Simulation summary

Calculations on monoclinic LiYO2 [P21/c] with DFT-HSE06 yield a volume of 12.9 Å³/atom. Measurements on it find a volume of 12.87 Å³/atom (diffraction).